[optPBE-vdW] AlNiTi6 [Pm-3], (001) plane strained biaxially by -1%: calculated electronic band gap = 0.00 eV
[rVV10] 1T-PdSe2 [P-3m1]: formation enthalpy = -0.27 eV per atom
[r2SCAN] SnNb7 [I4/mmm], (110) plane strained biaxially by +2.4%: lattice parameter along the a axis = 4.683 Å, unit-cell edge length c = 13.76 Å, density = 8.479 g cm⁻³, average nearest-neighbor distance = 2.855 Å, shortest center-to-vertex distance in the Nb coordination polyhedron = 2.819 Å, longest center-to-vertex distance in the Nb coordination polyhedron = 3.633 Å
[HSE06+D3] Hf4SnS3Se7 [P3m1], +1.6% uniaxial strain along [1-100]: mean lateral strain ε_lat = -0.283 %
[PBEsol] Sn2Sr3O7 [Cmcm]: formation enthalpy = -2.43 eV per atom
[PET-OMat-S (machine-learned potential)] W3Ti2Si2C7 [R3m], -2% uniaxial strain along [0001]: strain energy = 4.040 meV/atom, applied uniaxial stress (σ > 0 for tension) = -5.008 GPa
[vdW-DF-cx] Au8AgSn2 [C2/m], -1% uniaxial strain along [100]: D(E) averaged from about 0.4 eV below to about 0.4 eV above EF = 0.292 states/eV per atom
[SevenNet-l3i5 (machine-learned potential)] InPd5Lu4 [P4/mmm]: average volume per atom = 20.0 Å3/atom
[r2SCAN+D3(BJ)] In2CdSiO6 [R3], uniaxial ε_[0001] = +4.5%, ε⊥ = 0: calculated electronic band gap = 1.67 eV
[evGW0@r2SCAN] SnZrCu4S6 [Cm]: calculated electronic band gap = 0.53 eV
[LDA] Zn3LiKO4 [Cm], (001) plane strained biaxially by +0.5%: calculated electronic band gap = 1.73 eV
[PBEsol] ordered In0.2Al0.8P0.8Sb0.2 [R3m], (0001) plane strained biaxially by +2%: calculated electronic band gap = 0.37 eV
[PBEsol] Sn4ZnFe2 [R-3m] (remark: not the ground state): average volume per atom = 19.2 Å3/atom
[PBEsol] CuLa3 [Imm2]: average volume per atom = 28.2 Å3/atom
[PET-OMAD-S+D3(BJ) (machine-learned potential)] InAlPAs [P3m1], -3% uniaxial strain along [1-100]: average volume per atom = 23.1 Å3/atom
[HSE06] CuPo [F-43m] (remark: without LO-TO splitting): maximum zone-center phonon frequency (no LO-TO splitting) = 156 1/cm
[HSE06] HfZr2Co9 [R-3m]: calculated electronic band gap = 0.00 eV
[r2SCAN] GaCa2Se4 [P21/c]: average volume per atom = 26.0 Å3/atom
[HSE03] SbOI [P4/nmm]: strong optical absorption onset E_onset at 10 μm⁻¹ = 2.874 eV, reflectivity R(λ = 589 nm) = 27.06 %, RI at 589 nm = 3.168, absorption index k at 589 nm = 0.000, RI at 193 nm = 1.487, absorption index k at 193 nm = 2.162
[HSE06] AuAg3La2 [Pmm2]: average volume per atom = 25.1 Å3/atom
[WC] SnY4Mg3 [R-3m]: calculated electronic band gap = 0.00 eV
[rVV10] ordered MoReS3.5Te0.5 [Pm]: D(E) averaged from about 0.4 eV below to about 0.4 eV above EF = 0.538 states/eV per atom, modulus of rigidity (Hill average) = 28.91 GPa, Young's modulus E in the Hill approximation = 72.48 GPa, Poisson's ratio (Voigt–Reuss–Hill average) = 0.254
[PET-MAD-S 1.6 (machine-learned potential)] CuCaAs [I41md]: wavenumber of the lowest-lying optical phonon at the Brillouin zone centre (negative if imaginary) = 87.92 1/cm
[mBEEF] Sn3Si3N8 [C2]: calculated electronic band gap = 1.74 eV
[LDA+SOC] Ru3Ge [Fm-3m]: magnetic moment per atom = 0.22 μ_B/atom
[LDA] WTiO4 [C2/m], using the TiVO4 cell parameters: D(E) averaged from about 0.4 eV below to about 0.4 eV above EF = 0.484 states/eV per atom
[MS1] Cu3Co2Mo3 [P-62m]: D(E) averaged from about 0.2 eV below to about 0.2 eV above EF = 0.956 states/eV per atom
[SevenNet-l3i5 (machine-learned potential)] Cu3VS3Te [R3m] (remark: without LO-TO splitting): maximum zone-center phonon frequency (no LO-TO splitting) = 417 1/cm
[PBEsol+SOC] Cu4Ti3 [I4/mmm], (001) plane strained biaxially by +2.4%: D(E) averaged from about 0.2 eV below to about 0.2 eV above EF = 0.541 states/eV per atom, largest local spin magnetic moment μ_spin = 0.259 μB, maximum magnitude of the site-projected orbital moment = 0.003 μB; vs experiment: unstrained Cu4Ti3 (I4/mmm): ordered moment 0.17 μB (single crystal, for Ti, 5 K, single-crystal neutron diffraction)
[HSE06] Tl6AlGaPtO8 [F-43m]: calculated electronic band gap = 1.56 eV
[PBEsol] Al7Sb5As2 [R3m], (0001) plane strained biaxially by -2% (remark: doubtful): average electron effective mass = 0.16 m_0
[PBEsol] layered perovskite Nb2Sr2O7 [Cmc21], (001) plane strained biaxially by -3% (remark: doubtful: the cell isn't fully relaxed): average volume per atom = 13.3 Å3/atom; vs experiment: unstrained Nb2Sr2O7 (Cmc21): volume 13.58 Å³/atom (diffraction)